crystal, space group, case, method, remark, result, experimental value
Co3Al2Ge2, Immm, on the lattice of Co3Ga2Ge2, PET-OMat-S (machine-learned potential), -, lowest zone-centre optic mode frequency (negative when imaginary) 101.5 1/cm, -
CuHg2AlS4, "I-4, No. 82", -, TASK, -, mh* (harmonic average over directions) 0.564 m_e, -
NaCl-type sodium bromide, -, "+3.38% shear, axes [110] and [001]", r2SCANh, -, theoretical direct band gap 5.608 eV; strain energy per atom 1.017 meV per atom; shear component of the stress tensor 0.341 GPa, unstrained NaBr (Fm-3m): band gap = 7.1 eV
TiCu3Ga4, P4/mmm, -, SevenNet-l3i5 (machine-learned potential), -, atomic volume 14.5 Å3/atom, -
L10 NiFe, "P4/mmm, No. 123", -, EAM (force field), -, lowest zone-centre optic mode frequency (negative when imaginary) 376.4 1/cm, -
TiTaNb2, F-43m, on the lattice of TiTaW2, r²SCAN, -, mean nearest-neighbour distance 2.773 Å; mean distance between the niobium site and the 8 closest atoms 2.773 Å, -
silver, -, -, SCC-DFTB (tight binding), -, atomic volume 19.3 Å3/atom, "volume = 17.05 Å³/atom (293 K, diffraction)"
MgLu2O4, "Fd-3m, No. 227", -, r²SCAN, without LO-TO splitting, highest-frequency Γ mode without LO–TO splitting 585 1/cm, -
Al2SiO5, "Cmcm, No. 63", -, r²SCAN, -, lowest zone-centre optic mode frequency (negative when imaginary) 154.0 1/cm; average high-frequency dielectric constant 2.947; directionally averaged long-wavelength refractive index 1.717, "Al2SiO5 (sillimanite, Pnma): refractive index = 1.67 (mean over the principal directions)"
Sc2Al3N5, Imm2, -, r²SCAN, -, theoretical VBM–CBM gap 3.12 eV, -
NaLiCdSnS3Se, P1, -, GGA-PBEsol, -, static dielectric constant ε0 8.2, -
Zr2Rh2AsP, "P-4m2, No. 115", -, GGA-PBEsol, -, average high-frequency dielectric constant 16.36; directionally averaged long-wavelength refractive index 4.044, -
RbAuH2, "R-3m, No. 166", -, PET-MAD-S 1.6 (machine-learned potential), doubtful: it relaxed to a cell whose proportions differ from the given one's by over 8%, arithmetic mean of the Voigt and Reuss shear moduli 5.19 GPa; Hill-averaged Young's modulus 13.57 GPa; second-order elastic constant C11 24.84 GPa; second-order elastic constant C12 4.62 GPa; second-order elastic constant C13 10.45 GPa; second-order elastic constant C33 11.00 GPa, -
LaAg2Al2, "I4/mmm, No. 139", -0.75% biaxial strain parallel to (110), HSE, -, atomic volume 21.5 Å3/atom, -
MnPd2In, Fm-3m, "+1.5% biaxial strain in the (001) plane, other dimensions held", GGA-PBEsol, -, theoretical VBM–CBM gap 0.00 eV, -
Rb3K3OTe2, "Fmm2, No. 42", -, DD-RSH-CAM, -, theoretical direct band gap 2.938 eV, -
1T-SnSe2, P-3m1, +1.5% shear strain between [11-20] and [1-100], HSE06+D3, -, theoretical direct band gap 1.948 eV; strain energy per atom 0.743 meV per atom; shear component of the stress tensor 0.597 GPa, "unstrained SnSe2 (CdI2 type, P-3m1): smallest direct gap = 1.62 eV (single crystal, 300 K, forbidden direct transitions, optical absorption edge)"
ZrAgCu, "P-6m2, No. 187", -, LDA, -, atomic volume 15.8 Å3/atom, -
LiAl3, "Cmmm, No. 65", with the lattice vectors of ZnAl3, PBEsol+D3(BJ), -, density of states N(E) averaged over approximately EF ± 0.2 eV 0.379 states/eV per atom; average electron speed at the Fermi level 10.77 10⁵ m/s, -
NbAlN2, I41/amd, -, HSE, -, formation energy -1.04 eV atom⁻¹, -
Mg2SiGeAs4, I-4, -, GGA-PBEsol, doubtful, conduction-band effective mass 0.11 m_e, -
Ag7Si, Fm-3m, -, GFN1-xTB (tight binding), -, lowest zone-centre optic mode frequency (negative when imaginary) -36.70 1/cm, -
Ca2Rh, "Fm-3m, No. 225", -, r²SCAN, -, atomic volume 27.2 Å3/atom, -
Ag2PbSTe2, Cmc21, on the lattice of Ag2GeSTe2, r²SCAN, -, density of states N(E) averaged over approximately EF ± 0.4 eV 0.423 states/eV per atom, -